Formula; Space group; System; Theory; Average volume per atom [Å³/atom]; lab value
Sm2Fe3Ge; P63/mmc; -; DFT (PBE); 17; -
Bi2Ag; P6/mmm, No. 191; -; DFT (r2SCAN); 28; -
Ni2Pd; Immm, No. 71; biaxially strained by +2% in the (010) plane; DFT (PBEsol); 12; -
ordered Sn0.125Ge0.125Si0.75; P-42m, No. 111; -; GFN1-xTB (tight binding); 23; -
YKS2; R-3m, No. 166; -; PET-MAD-S 1.6+D3(BJ) (machine-learned potential); 25; volume 25.54 Å³/atom (293 K, diffraction)
ordered Cd0.2Zn0.8Se; I-4m2, No. 119; -; DFT (PBEsol); 23; -
rhombohedral antimony(III) selenide; -; -; r2SCAN+D3(BJ); 27; Sb2Se3 (Pnma): volume 26.92 Å³/atom (diffraction)
AlCd3; P4/mmm, No. 123; -; DFT (PBE); 21; -
CuRhCs4C4; P-3m1, No. 164; biaxially strained by +1.5% in the (11-20) plane; PET-OMat-S (machine-learned potential); 30; -
ordered Ta0.25Nb0.75Bi; Pmm2, No. 25; at 3 GPa; WC; 22; -
TaW6; C2/m; -2.4% biaxial strain in the (001) plane; DFT (PBEsol); 16; -
Cd4SeTe3; R3m; -; DFT (PBEsol); 33; -
silver(I) iodide; F-43m, No. 216; biaxially strained by -1.5% in the (001) plane; DFT (PBE); 36; unstrained AgI (F-43m): volume 34.31 Å³/atom (diffraction)
ordered GaTe0.25Se0.5S0.25; R3m, No. 160; -; PBE+D3(BJ); 25; -
ZnNiMg; Imma, No. 74; at 12 GPa; DFT (LDA); 13; -
Ti2ZrPb3O9; Pmm2, No. 25; biaxially strained by -4.5% in the (010) plane; DFT (PBEsol); 13; -
bismuth(III) telluride; R-3m, No. 166; -; GFN1-xTB (tight binding); 30; volume 33.87 Å³/atom (diffraction)
AgLi2P; P6_3/mmc, No. 194; at 1.5 GPa; DFT (PBE); 15; -
pyrite-type ZnSe2; Pa-3; -; DFT (PBEsol); 20; -
SnSi2O6; C2, No. 5; -; DFT (LDA); 13; -
wurtzite InN; P63mc; -; DFT (r2SCAN); 16; volume 15.39 Å³/atom (diffraction)
cubic sodium bismuthide; -; -; PBEsol+SOC; 28; -
ordered Ge0.5Si0.5S2; I-4, No. 82; uniaxial strain ∥ [001]: +1.5%; PET-OMat-S (machine-learned potential); 24; -
tetragonal Ba-122; -; -; DFT (PBEsol); 19; volume 20.43 Å³/atom (293 K, diffraction)